{"compound": "Ir3Mo", "space_group": "I4/mmm", "method": "DFT-PBEsol", "mean atomic volume [A^3/atom]": 14.3, "expt.": "Ir3Mo (P63/mmc): volume = 14.29 Å³/atom (diffraction)"}
{"compound": "AsAl3N3Sb", "space_group": "Cm", "method": "DFT-r2SCAN", "mean atomic volume [A^3/atom]": 19.2}
{"compound": "PbCaBa", "space_group": "Pnma", "system": "-0.5% biaxial strain in the (100) plane", "method": "DFT (LDA)", "calculated lowest direct band-gap energy E_dir [eV]": 0.290}
{"compound": "Ni2PtCo7", "space_group": "P3m1", "method": "MACE-MPA-0 (machine-learned potential)", "softest optical mode frequency at q = 0 (negative if unstable) [cm⁻¹]": 39.67}
{"compound": "HfSnSe4", "space_group": "P-42c", "method": "DFT-r2SCAN", "strong-absorption onset (α = 10 μm⁻¹) [eV]": 2.226, "spectral reflectance at 589 nm [%]": 25.76, "n(589 nm)": 3.022, "extinction coefficient k at 589 nm": 0.326, "n(193 nm)": 1.682, "extinction coefficient k at 193 nm": 1.718}
{"compound": "Rh2SrBaO6", "space_group": "P3m1", "system": "+3.6% biaxial strain in the (0001) plane", "method": "DFT-PBEsol", "calculated band gap [eV]": 0.00}
{"compound": "AlCoNbLi", "space_group": "F-43m", "system": "-0.8% uniaxial strain along [110]", "method": "DFT-HSE06", "calculated lowest direct band-gap energy E_dir [eV]": 1.579, "median optical transition energy [eV]": 2.868, "total energy per atom referenced to zero strain [meV atom⁻¹]": 0.749, "σ_uniaxial (tensile > 0) [GPa]": -2.179}
{"compound": "Zn6CdS7", "space_group": "R3m", "method": "DFT-r2SCAN", "hole eff. mass (directional harmonic avg.) [m_e]": 0.634}
{"compound": "Zn5CdSTe3Se2", "space_group": "Pm", "method": "DFT (LDA)", "electron effective mass [m_e]": 0.08}
{"compound": "Au8In", "space_group": "I4/mmm", "method": "DFT-PBEsol", "mean atomic volume [A^3/atom]": 17.6}
{"compound": "NiGe3S4", "space_group": "Pmmm", "method": "MACE-MPA-0 (machine-learned potential)", "ΔEf [eV atom⁻¹]": -0.15}
{"compound": "SnAl2ZnO6", "space_group": "R3", "system": "R3 order with 100% unlike pairs", "method": "DD-r²SCANH", "calculated band gap [eV]": 5.81}
{"compound": "Sn2CaTe3", "space_group": "P-3m1", "method": "DFT-PBEsol", "θD from elastic constants [K]": 223.1}
{"compound": "HfMoNiGa5", "space_group": "Pmm2", "method": "DFT-r2SCAN", "ΔEf [eV atom⁻¹]": -0.28}
{"compound": "C6H3I3", "space_group": "P2_12_12_1", "system": "at 4.5 GPa", "method": "HSE06+D3", "mean atomic volume [A^3/atom]": 15.0, "expt.": "C6H3I3 (P212121) at ambient pressure: volume = 18.62 Å³/atom (161 K, diffraction)"}
{"compound": "CoCl3", "space_group": "R-3", "method": "rev-vdW-DF2", "median optical transition energy [eV]": 3.044, "ΔE (vs. C2/m phase) [meV atom⁻¹]": 0.00}
{"compound": "Mg2CoZn3", "space_group": "R-3m", "system": "+3.6% shear strain between [11-20] and [1-100]", "method": "DFT-PBEsol", "density of states N(E) averaged over approximately EF ± 0.2 eV [states/eV per atom]": 0.510, "total energy per atom referenced to zero strain [meV atom⁻¹]": 3.315, "shear stress τ [GPa]": 1.968}
{"compound": "Sn2SeTe", "space_group": "Pmn2_1", "system": "+2.4% uniaxial strain along [100], other dimensions held", "method": "r²SCANh", "calculated lowest direct band-gap energy E_dir [eV]": 1.314}
{"compound": "Ru3Ir3Co", "space_group": "Cm", "system": "spins parallel", "method": "DFT (LDA)", "mean atomic volume [A^3/atom]": 13.1}
{"compound": "C2H18CdN2O12S2", "space_group": "P-1", "system": "at 1 GPa", "method": "r²SCAN+D3(BJ)", "electron effective mass [m_e]": 0.83}
{"compound": "NbTa5", "space_group": "P-3m1", "system": "+1.5% uniaxial strain along [0001]", "method": "DFT-HSE06", "density of states N(E) averaged over approximately EF ± 0.2 eV [states/eV per atom]": 1.058}
{"compound": "MgCd3O", "space_group": "Pm-3m", "method": "DFT-HSE06", "ΔEf [eV atom⁻¹]": -0.07}
{"compound": "CuW3", "space_group": "Immm", "method": "EAM (force field)", "remark": "doubtful: it relaxed to a cell whose proportions differ from the given one's by over 8%", "mean atomic volume [A^3/atom]": 15.4}
{"compound": "InNi3", "space_group": "P6_3/mmc", "system": "+1.5% biaxial strain in the (0001) plane", "method": "DFT-PBEsol", "density of states N(E) averaged over approximately EF ± 0.2 eV [states/eV per atom]": 1.088, "spin polarization near the Fermi level [%]": -37.19, "maximum site-projected spin moment [Bohr magnetons]": 0.174, "total energy per atom referenced to zero strain [meV atom⁻¹]": 4.606, "average of the two in-plane principal stresses (tension taken as positive) [GPa]": 4.021}
{"compound": "HfMn3Li8", "space_group": "P3m1", "method": "DFT-r2SCAN", "remark": "not the ground state", "net magnetization [μB per atom]": 1.02}
{"compound": "Ag3ScAs2O8", "space_group": "C2/m", "method": "v2-sregTM", "remark": "doubtful", "hole eff. mass (directional harmonic avg.) [m_e]": 3.687}
{"compound": "Sb4TeSe3I4", "space_group": "P3m1", "method": "r²SCAN+D3(BJ)", "hole eff. mass (directional harmonic avg.) [m_e]": 0.587}
{"compound": "CrLaN2", "space_group": "P3_121", "method": "PBEsol+DMFT", "largest paramagnetic-state d-shell local moment at long times [Bohr magnetons]": 0.642, "maximum short-time (τ = 0) d-shell moment [Bohr magnetons]": 2.025, "QP mass enhancement": 1.547}
{"compound": "TiPtPb", "space_group": "F-43m", "method": "DFT-HSE06", "polycrystalline shear modulus in the Voigt-Reuss-Hill approximation [GPa]": 51.16, "VRH-averaged elastic modulus E [GPa]": 137.1, "second-order elastic constant C11 [GPa]": 201.3, "second-order elastic constant C12 [GPa]": 113.6, "second-order elastic constant C44 [GPa]": 56.71, "Voigt-Reuss-Hill Poisson ratio ν_VRH": 0.340}
{"compound": "WZr6Sb2", "space_group": "P-62m", "method": "PET-OMat-S (machine-learned potential)", "softest optical mode frequency at q = 0 (negative if unstable) [cm⁻¹]": 66.19}
{"compound": "Fe3Co5", "space_group": "Cmmm", "method": "DFT (LDA)", "ΔEf [eV atom⁻¹]": 0.05}
{"compound": "Sn4NiPd", "space_group": "P4/mmm", "system": "+1.5% uniaxial strain along [001]", "method": "BLYP", "calculated band gap [eV]": 0.00}